Computed values

MACE-MPA-0 (machine-learned potential) predicts that RbScOSe [Pmm2] (remark: doubtful: it relaxed to a cell whose proportions differ from the given one's by over 8%; without LO-TO splitting) has a highest Γ-point phonon frequency of 391 cm⁻¹.
r2SCAN predicts that ordered InP0.75As0.25 [Pmm2] (remark: without LO-TO splitting) has a highest Γ-point phonon frequency of 331 cm⁻¹.
PBEsol gives ThGa2 [P6/mmm] ((0001) biaxial strain, ε_∥ = +1.5%, ε_⊥ = 0) (remark: without LO-TO splitting) a highest Γ-point phonon frequency of 248 cm⁻¹.
PBE gives Li3Ga [Fm-3m] (in the Li3Ag lattice) (remark: without LO-TO splitting) a highest Γ-point phonon frequency of 357 cm⁻¹.
PBE predicts that LuSbO4 [P21212] (remark: without LO-TO splitting) has a highest Γ-point phonon frequency of 682 cm⁻¹.
LDA predicts that InAlAsSb [P3m1] (uniaxial strain ε = +1% along [11-20]) (remark: without LO-TO splitting) has a highest Γ-point phonon frequency of 303 cm⁻¹.
PBEsol gives Li2CdPd [Fm-3m] (remark: without LO-TO splitting) a highest Γ-point phonon frequency of 409 cm⁻¹.
PET-OMAD-S (machine-learned potential) gives Ag2GaBSi2 [P-6m2] (remark: without LO-TO splitting) a highest Γ-point phonon frequency of 518 cm⁻¹.
PBEsol gives zinc metastannate [R32] (at 2.5 GPa) (remark: without LO-TO splitting) a highest Γ-point phonon frequency of 654 cm⁻¹.
PET-MAD-S 1.6 (machine-learned potential) predicts that PbSnSTe [C2/m] (remark: without LO-TO splitting) has a highest Γ-point phonon frequency of 158 cm⁻¹.
PBE gives wurtzite InAs [P63mc] (remark: without LO-TO splitting) a highest Γ-point phonon frequency of 203 cm⁻¹. Measurements on InAs (P63mc) find a highest zone-centre phonon of 217.2 cm⁻¹ (nanostructure, 78 K, Raman scattering).
PBEsol+D3(BJ) gives MgCdPI [P3m1] (ε_biax = -0.5% in the (0001) plane) (remark: without LO-TO splitting) a highest Γ-point phonon frequency of 403 cm⁻¹.
PBE+D3(BJ) gives ordered Ga0.5Al0.5As [P3m1] ((0001) biaxial strain, ε_∥ = -2.4%, ε_⊥ = 0) (remark: without LO-TO splitting) a highest Γ-point phonon frequency of 380 cm⁻¹.
PBE gives cubic SZO (remark: without LO-TO splitting) a highest Γ-point phonon frequency of 539 cm⁻¹.
LDA predicts that Sb2S3 [R-3m] (+0.75% biaxial strain in the (0001) plane) (remark: without LO-TO splitting) has a highest Γ-point phonon frequency of 288 cm⁻¹.
LDA predicts that WNi2Al [Fm-3m] (remark: without LO-TO splitting) has a highest Γ-point phonon frequency of 316 cm⁻¹.